At the r²SCAN level, Y4Ni3Pd [Pm] shows a shortest Ni–Ni bond length of 2.53 Å, a d_NN(Ni–Pd) of 2.65 Å and a d_NN(Y–Ni) of 2.84 Å.
At the r2SCAN + spin-orbit coupling level, La2VZnN [P4/mmm] shows an orbital moment of V for c-axis magnetisation of -0.042 μB and an orbital moment μ_L of V for spins parallel to the a axis of -0.028 μB.
At the r²SCAN level, Ba8PtAu2In [P2/m] shows a magnetic moment of 0.04 μB per atom.
According to r²SCAN, GdYO2Te [I4mm] has a per-atom electron population of the occupied O(2p) states of 4.9, a barycentre of the filled part of the O 2p band referenced to the valence band edge E_v of -4.02 eV, a per-atom electron population of the occupied Te(5s) states of 1.7, a barycentre of the filled part of the Te 5s band referenced to the valence band edge E_v of -10.49 eV, a per-atom electron population of the occupied Te(5p) states of 4.7 and a barycentre of the filled part of the Te 5p band referenced to the valence band edge E_v of -1.94 eV.
According to r²SCAN, ScNbNi4Al2 [P4/mmm] has an average volume of scandium atoms by Bader partitioning of 9.9 Å3, an average volume of niobium atoms by Bader partitioning of 13.1 Å3, an average volume of nickel atoms by Bader partitioning of 16.7 Å3 and an average volume of aluminum atoms by Bader partitioning of 8.8 Å3.
At the r2SCAN+rVV10 level, AgPb2US5 [Cmc21] shows a splitting between the top valence band and the next same-spin band of 0.00 eV.
According to r2SCAN+rVV10 shifted to the HSE06 gap, Cs2NaPCl6 [Fm-3m] has a static refractive index n(0) of 1.94, a high-frequency dielectric constant ε_∞ of 3.77, a n(589 nm) of 2.02, an Abbe number of 15, a direct-transition absorption onset at α = 1 × 10⁴ cm⁻¹ of 3.66 eV and a calculated onset–gap separation (E_onset − E_gap) of 0.21 eV.
At the r²SCAN level, RhPtZnIn [Pmmm] shows a maximum ρλ over the transport axes of 22.3 ×10⁻¹⁶ Ω m².
According to r2SCAN+rVV10, C4H4AgN3O2 [Pca21] has an atomic volume of 10.1 Å³ per atom. Experimentally, C4H4AgN3O2 (Pca21) has a volume of 10.76 Å³/atom (294 K, diffraction).
At the r²SCAN level, AgZnScF6 [P-31c] shows a stiffness coefficient c11 of 106 GPa, a stiffness coefficient c12 of 68.7 GPa, a stiffness coefficient c13 of 38.3 GPa, a stiffness coefficient c33 of 42.5 GPa, a stiffness coefficient c44 of 13.1 GPa and a stiffness coefficient c15 of 5.2 GPa.
At the HSE level, KNaTeO3 [P-3] shows a calculated E_g^dir of 5.00 eV, a calculated energy gap including spin-orbit interaction of 4.68 eV and a calculated lowest direct bandgap including spin-orbit interaction of 4.99 eV.
According to r²SCAN, Zr3PdAl3Si2 [P-62m] has a volume-normalised absorption cross-section of a small spherical particle in water over 400–700 nm of 12 μm²/μm³ and a volume-normalised absorption cross-section of a small spherical particle in water over 700–1350 nm of 4.6 μm²/μm³.